Band gap: theory against experiment

rock-salt ScS (Fm-3m): calculated: DFT (PBEsol) 0.00 eV; DFT (LDA) 0.00 eV; DFT (PBE) 0.00 eV | expt.: 0 eV (metallic, no gap)
chalcostibite CuSbS2 (Pnma): calculated: DFT (PBE) 0.78 eV; DFT (r2SCAN) 0.96 eV; GW (G₀W₀@r2SCAN) 1.14 eV | expt.: 1.5 eV
Ba8Sn4S15 (Pca21): calculated: DFT (r2SCAN) 2.40 eV; DFT (LDA) 1.83 eV; PBE0 3.66 eV | expt.: 2.31 eV (orthorhombic)
Cr5B3 (I4/mcm): calculated: DFT (LDA) 0.00 eV; hybrid DFT (HSE06) 0.00 eV; DFT (r2SCAN) 0.00 eV | expt.: 0 eV (metallic, no gap)
Zr3Tl (Pm-3n): calculated: LDA (VWN) 0.00 eV; DFT (r2SCAN) 0.00 eV; DFT (PBEsol) 0.00 eV | expt.: 0 eV (A15, a metal, no gap)
Yb2Ni12As7 (P-6): calculated: DFT (r2SCAN) 0.00 eV | expt.: 0 eV (a metal, no gap)
pyrochlore Hg2Nb2O7: calculated: DFT (PBE) 0.64 eV; hybrid DFT (HSE06) 2.05 eV; DFT (r2SCAN) 1.04 eV | expt.: 1.8 eV (n-type electrode)
KSc(SeO3)2 (Pnma): calculated: hybrid DFT (HSE06) 5.37 eV; DFT (r2SCAN) 4.30 eV | expt.: 5.4 eV (optical gap, 298 K, UV-vis diffuse reflectance)
tetragonal rutile SnO2: calculated: GW (G₀W₀@HSE06) 3.49 eV; GW (G₀W₀@LDA) 2.70 eV; PBE0 3.41 eV | expt.: 3.6 eV (bulk); 3.7 eV (rutile, 0 K)
NiAs-type RhBi (P63/mmc): calculated: LDA (VWN) 0.00 eV; DFT (PBEsol) 0.00 eV; DFT (LDA) 0.00 eV | expt.: 0 eV (B8_1, a metal, no gap)
MoNiP (P-62m): calculated: DFT (PBE) 0.00 eV; DFT (r2SCAN) 0.00 eV; DFT (LDA) 0.00 eV | expt.: 0 eV (Fe2P type, a metal, no gap)
Sc5Si3 (P63/mcm): calculated: DFT (r2SCAN) 0.00 eV; DFT (PBE) 0.00 eV; DFT (PBEsol) 0.00 eV | expt.: 0 eV (metallic, no gap)
Ba4Ga4SnSe12 (P-421c): calculated: DFT (PBE) 1.32 eV; DFT (r2SCAN) 1.90 eV; PBE0 3.09 eV | expt.: 2.16 eV (tetragonal)
Cu2ZnSiSe4 (Pc): calculated: hybrid DFT (HSE06) 2.05 eV; DFT (r2SCAN) 1.22 eV; r2SCAN+rVV10 1.25 eV | expt.: 2.22 eV (wurtz-kesterite, direct)
stannite Cu2CdGeSe4: calculated: GW (G₀W₀@r2SCAN) 0.31 eV; DFT (LDA) 0.00 eV; mBJ 0.55 eV | expt.: 1.29 eV (stannite, 300 K, indirect)
BaCu2SnSe4 (Ama2): calculated: DFT (PBE) 0.41 eV; hybrid DFT (HSE06) 1.57 eV; DFT (r2SCAN) 0.76 eV | expt.: 1.72 eV (orthorhombic); 1.8 eV